Simulation summary

Crystal; Symmetry; Functional; Computed band gap [eV]; experiment
MgWO4; Cmcm; r²SCAN; 5.21; MgWO4 (P2/c): optical gap = 4.17 eV (at an unstated temperature, by ultraviolet–visible spectroscopy, on a sample made by solid-state reaction)